DFT results

With DFT-LDA, we obtain for a (0 1 0) slab of PbCd3S4 (Cm, no. 8) (6.3-Å-thick slab) an EA of 3.65 eV.
With DFT (r2SCAN), we obtain for a sheet of Mg2VBr6 (C2/m) (2 layers) an EA of 2.99 eV.
Calculations on a (0 0 1) slab of Ni2PtF8 (C2/m, no. 12) (8.3-Å-thick slab) with r²SCAN+rVV10 (remark: not the ground state) yield an EA of 5.39 eV.
Calculations on the (11-20) surface of B2NP (R3m) (5.8 Å film) with DFT (r2SCAN) yield an EA of 4.21 eV.
With DFT (r2SCAN), we obtain for a (0 0 1) slab of BeTlBr3 (C2/m, no. 12) (10.8-Å-thick slab) an EA of 2.78 eV.
With HSE12s, we obtain for a sheet of NbSe2IBr (P-1) (1 layer) an EA of 3.88 eV.
Calculations on the (100) surface of BeTl2SiTe4 (I-42m) (4.2 Å film) with DFT (PBEsol) yield an EA of 4.57 eV.
With DFT (PBEsol), we obtain for the (100) surface of ZnTe (P42/mnm) (11.1 Å film) an EA of 3.58 eV. In experiments on ZnTe (F-43m), the electron affinity is 3.53 eV.
Calculations on a sheet of InSnTe (R-3m, no. 166) (1 ML) with DFT-LDA yield an EA of 4.70 eV.
Calculations on a sheet of TeSe2 with DFT (r2SCAN) yield an EA of 3.84 eV.
With HISS, we obtain for the (010) surface of AuGaS2 (Cc) (8.4 Å film) an EA of 3.70 eV.
With N12, we obtain for a Lu_{Sc} center in a sheet of ScOBr (1/8 substitution) an EA of 3.89 eV.
With r²SCAN+D3(BJ), we obtain for a sheet of Ga2SeS (Pmn21, no. 31) (1 ML) an EA of 3.62 eV.
With DFT-LDA, we obtain for a sheet of ZnBi2F12 (P-1, no. 2) (1 ML) an EA of 8.55 eV.
With HISS, we obtain for a (11-20) slab of KMnSbI6 (P312, no. 149) (11.3-Å-thick slab) an EA of 3.85 eV.
Calculations on a sheet of Zr2TiS3Se3 with hybrid DFT (HSE06) yield an EA of 5.22 eV.
With hybrid DFT (HSE06), we obtain for a (11-20) slab of Cd5S4Se (R-3m, no. 166) (3.8-Å-thick slab) an EA of 4.01 eV.
With DFT (r2SCAN), we obtain for a (0 1 0) slab of Ca2O2Cl3 (C2/m, no. 12) (8.0-Å-thick slab) an EA of 6.21 eV.
Calculations on a (1 1 0) slab of Bi2Ti2O7 (C2/m, no. 12) (16.7-Å-thick slab) with r²SCAN+D3(BJ) yield an EA of 3.54 eV.
Calculations on a (11-20) slab of LiTbSe2 (R-3m, no. 166) (8.1-Å-thick slab) with DFT (PBEsol) yield an EA of 4.26 eV.
Calculations on a (11-20) slab of KLaS2 (R-3m, no. 166) (12.7-Å-thick slab) with PBEsol+D3(BJ) yield an EA of 2.14 eV.
With hybrid DFT (HSE06), we obtain for a (11-20) slab of Rb2K2CdP2 (R-3m, no. 166) (8.7-Å-thick slab) an EA of 2.21 eV.
Calculations on a (10-11) slab of MgGeO3 ilmenite (8.2-Å-thick slab) with DFT (PBEsol) yield an EA of 3.50 eV.
With r²SCAN+D3(BJ), we obtain for a sheet of Ga2TeSe (C2/m, no. 12) (N = 2 layers) an EA of 3.92 eV.